formula & space group & method & computed bandgap energy [eV] & measured \\
\hline
Mg2CdS3 & Fdd2 & G0W0 with spin-orbit coupling & 4.23 & - \\
La$_{24}$InTi$_{7}$O$_{48}$ & P1, #1 & DFT-HSE06 & 1.27 & - \\
pyrochlore iridate Y$_{2}$Ir$_{2}$O$_{7}$ & - & DFT-r2SCAN & 0.00 & band gap = 0.4 eV (optical conductivity at low temperature) \\
RbAlO$_{2}$ & Pbca, #61 & DFT-HSE06 & 5.70 & - \\